Compound & Space group & Case & Theory & Remark & Result & measured \\
\hline
Cu₂Li₃O₄ & C2/m, No. 12 & - & r2SCAN & - & volume per atom 9.7 A^3/atom & volume = 9.74 Å³/atom (diffraction) \\
AlNa₂K₃Ge₂S₈ & C2, No. 5 & - & r2SCAN & - & net magnetic moment μ 0.00 μ_B/atom & - \\
MnSiN₂ & Pna2₁, No. 33 & temperature: 300 & Boltzmann equation in r²SCAN & without scattering by spins & r2SCAN BTE lattice thermal conductivity at 300 K, averaged over x, y and z 43.72 W m-1 K-1; smallest principal value of the lattice thermal conductivity tensor at 300 K calculated with the r²SCAN functional 42.6 W m-1 K-1; highest-to-lowest directional ratio of lattice thermal conductivity κ_l at 300 K obtained by solving the BTE with r2SCAN force constants 1.04 & - \\
Ga₂MoTa₈Ge & Cccm, No. 66 & (331) surface plane & r2SCAN & - & WF 4.00 eV & - \\
BP₃O₆N₂ & P1, No. 1 & - & GW (G0W0 from r²SCAN) & - & theoretical band-gap energy 9.28 eV & - \\
Ba12Hf6Zr5TiO36 & C2/m & - & r2SCAN & - & ω_max(Γ) with LO–TO splitting 801 cm^-1 & - \\
In₂TlKSe₄ & I422, No. 97 & temperature: 600, bands: hse06, carriers: electrons, doping: 19 & AMSET without the carriers' screening of phonons (r²SCAN's bands fitted to HSE06's, with spin-orbit coupling) & - & n-type Seebeck coefficient S (10¹⁹ cm⁻³, 600 K, AMSET) -407 uV/K; maximum n-type power factor at 600 K (AMSET) 11.2 μW/(cm K²); n-type PF_max at 600 K (AMSET, best axis) 17.4 μW/(cm K²); n-type power factor anisotropy at 600 K (AMSET, best-axis peak over worst-axis value at the same doping) 2.2; peak dimensionless figure of merit for electron carriers at 600 K with an assumed phonon thermal conductivity κ_ph 0.42 & - \\
WSnO₄ & I4₁/a, No. 88 & - & HSE06 & - & theoretical direct band gap 3.39 eV & WSnO4 (β, cubic, P213): band gap = 2.6 eV \\